| Crystal | Space group | Case | measured | Method | Remark | Result |
|---|---|---|---|---|---|---|
| Al2CS | P3m1 | - | - | LDA (VWN) | - | direction-averaged hole mass mh (harmonic mean) 0.539 m₀ |
| NaAgCuF4 | Pc | +2.25% shear strain between [010] and [001] | - | PBEsol+U | doubtful | direction-averaged hole mass mh (harmonic mean) 4.956 m₀ |
| Cs6ZnSnS6 | Cm | - | - | DFT (PBE) | doubtful | direction-averaged hole mass mh (harmonic mean) 6.327 m₀ |
| Sc5InN6 | Cmmm | - | - | LAK | doubtful | direction-averaged hole mass mh (harmonic mean) 0.543 m₀ |
| ScGaO3 | R3c | - | - | DFT (PBEsol) | doubtful | direction-averaged hole mass mh (harmonic mean) 1.984 m₀ |
| trigonal selenium | - | +0.8% biaxial strain in the (0001) plane | unstrained Se (trigonal, P3121): hole mass 1.4 m_e (density-of-states) | r²SCAN+D3(BJ) | - | direction-averaged hole mass mh (harmonic mean) 0.379 m₀; strain-induced change in total energy -0.227 meV per atom; mean in-plane stress σ∥ (positive = tensile) 0.166 GPa |
| NaFeSn2O6 | C2/c | +1.6% biaxial strain in the (001) plane, other dimensions held | - | r2SCAN meta-GGA | not the ground state; doubtful | direction-averaged hole mass mh (harmonic mean) 2.962 m₀ |
| cotunnite-type SrH2 | Pnma | -2.4% biaxial strain in the (001) plane | - | RPBE | - | direction-averaged hole mass mh (harmonic mean) 2.986 m₀ |
| ordered Mg0.6Zn0.4O | R-3m | +3% uniaxial strain along [0001], other dimensions held | - | DFT-LDA | - | direction-averaged hole mass mh (harmonic mean) 1.150 m₀ |
| ordered Mg0.125Hg0.375Zn0.5S | Pm | +2.25% uniaxial strain along [100] | - | DFT (PBEsol) | - | direction-averaged hole mass mh (harmonic mean) 0.312 m₀; strain-induced change in total energy 2.117 meV per atom; longitudinal stress in uniaxial tension (+) or compression (−) 1.442 GPa |
| ScAlO3 | C2/m | on the lattice of ScGaO3 | - | DFT (PBE) | doubtful | direction-averaged hole mass mh (harmonic mean) 2.408 m₀ |
| ordered MoS0.25Se1.75 | Cm | - | - | PBE+D3(BJ) | - | direction-averaged hole mass mh (harmonic mean) 0.908 m₀ |
| BaCaTi2O6 | Fm-3m | - | - | DFT (PBEsol) | doubtful | direction-averaged hole mass mh (harmonic mean) 1.098 m₀ |
| Ga2AlAs3 | Imm2 | +1% biaxial strain in the (001) plane | - | GLLB-SC | - | direction-averaged hole mass mh (harmonic mean) 0.166 m₀ |
| ordered SrTi0.5Hf0.5O3 | P4/mmm | - | - | SCAN | doubtful | direction-averaged hole mass mh (harmonic mean) 1.341 m₀ |
| HfZrSeS3O2 | - | sheet, -2% biaxial strain in its plane | - | DFT (PBE) | - | direction-averaged hole mass mh (harmonic mean) 0.342 m₀; strain-induced change in total energy 7.667 meV per atom; mean in-plane 2D stress (positive = tensile) -2.764 N/m |
| cubic perovskite cesium lead bromide | - | - | CsPbBr3 (Pnma): hole mass 0.26 m_e (angle-resolved photoelectron spectroscopy) | TASK | - | direction-averaged hole mass mh (harmonic mean) 0.210 m₀ |
| Ba2SrTi3O9 | Cmmm | -3% biaxial strain in the (001) plane | - | DFT (PBEsol) | doubtful | direction-averaged hole mass mh (harmonic mean) 1.128 m₀ |
| Ge2N2O | Cmc2_1 | - | - | DFT (PBEsol) | - | direction-averaged hole mass mh (harmonic mean) 1.542 m₀ |
| zinc pyroarsenate (Zn2As2O7) | C2/m | +2.4% biaxial strain in the (010) plane, other dimensions held | - | DFT (PBE) | - | direction-averaged hole mass mh (harmonic mean) 1.661 m₀; strain-induced change in total energy 9.489 meV per atom; mean in-plane stress σ∥ (positive = tensile) 5.156 GPa |
| Pb2InPO6 | Pmm2 | - | - | r²SCAN+rVV10 | doubtful | direction-averaged hole mass mh (harmonic mean) 0.482 m₀ |
| Pb2SnZrO6 | P4/mmm | - | - | DFT (PBEsol) | doubtful | direction-averaged hole mass mh (harmonic mean) 1.614 m₀ |
| NaLiSe | P4/nmm | - | - | LDA (VWN) | - | direction-averaged hole mass mh (harmonic mean) 0.720 m₀ |
| SnSi2O6 | C2 | - | - | WC | doubtful | direction-averaged hole mass mh (harmonic mean) 3.133 m₀ |
| HfSi2C3 | P3m1 | - | - | DFT (PBEsol) | - | direction-averaged hole mass mh (harmonic mean) 0.470 m₀ |
| ordered Mg0.25Hg0.75S | Pm | - | - | r2SCAN meta-GGA | - | direction-averaged hole mass mh (harmonic mean) 0.226 m₀ |
| LiCdPO4 | I-4 | - | - | r2SCAN meta-GGA | - | direction-averaged hole mass mh (harmonic mean) 3.921 m₀ |
| HfPtS4 | P2/m | - | - | rev-vdW-DF2 | doubtful | direction-averaged hole mass mh (harmonic mean) 0.607 m₀ |
| MgHfTa2O8 | P2 | - | - | DFT-LDA | - | direction-averaged hole mass mh (harmonic mean) 2.150 m₀ |
| PbFCl-type SrFBr | - | +3.6% shear strain between [001] and [110] | - | DFT-LDA | - | direction-averaged hole mass mh (harmonic mean) 1.105 m₀; strain-induced change in total energy 2.702 meV per atom; shearing stress 1.192 GPa |
| GeSi4C5 | R3m | +3% biaxial strain in the (0001) plane, other dimensions held | - | GFN1-xTB (tight binding) | - | direction-averaged hole mass mh (harmonic mean) 0.780 m₀; strain-induced change in total energy 30.38 meV per atom; mean in-plane stress σ∥ (positive = tensile) 13.24 GPa |
| tantalum pentoxide (Ta2O5) | Cmmm | +1% biaxial strain in the (001) plane, other dimensions held | - | DFT (PBEsol) | - | direction-averaged hole mass mh (harmonic mean) 2.201 m₀; strain-induced change in total energy 4.647 meV per atom; mean in-plane stress σ∥ (positive = tensile) 5.662 GPa |